Q: What does r²SCAN give for monoclinic NbWMoC<sub>3</sub> (#8)?
A: The ρ(300 K) is 28.9 uOhm cm.

Q: What does GGA-PBEsol give for rhombohedral Nb<sub>3</sub>Co<sub>4</sub>Zn (#166)?
A: The bulk elastic modulus is 204 GPa.

Q: What does rVV10 give for trigonal ZrSnSeTe<sub>3</sub> (#156)?
A: The mean atomic volume is 31.2 A^3/atom.

Task: estimate the r²SCAN result for rhombohedral CoRh<sub>3</sub>O<sub>8</sub> (#166).
Answer: mean density of states in a window of roughly ±0.4 eV centred on E<sub>F</sub> 0.705 states/eV per atom, spin polarisation near the Fermi level -26.40 % and largest local spin magnetic moment μ<sub>spin</sub> 0.501 μB

Task: estimate the PBEsol+DMFT result for tetragonal Ir<sub>5</sub>Ni (#123).
Answer: maximum long-time d-shell magnetic moment in the paramagnetic phase 0.131 μB, max. d-shell μ<sub>inst</sub> 1.061 μB and quasiparticle mass enhancement 1.108

Q: What does HSE12 give for C11b Cr2Al (I4/mmm) (+2% uniaxial strain along [100])?
A: The frequency of the lowest Γ-point optical mode (negative values denote imaginary frequencies) is 262.9 cm⁻¹.

Q: What does vdW-DF3-opt2 give for cubic RuGaGe (#216)?
A: The frequency of the lowest Γ-point optical mode (negative values denote imaginary frequencies) is 171.7 cm⁻¹.

Task: estimate the GGA-PBEsol result for cubic Sr<sub>2</sub>Ge (#225) (ε_[111] = -1%, uniaxial).
Answer: mean atomic volume 36.0 A^3/atom
As measured, unstrained Sr2Ge (Pnma) has a volume of 33.67 Å³/atom (diffraction).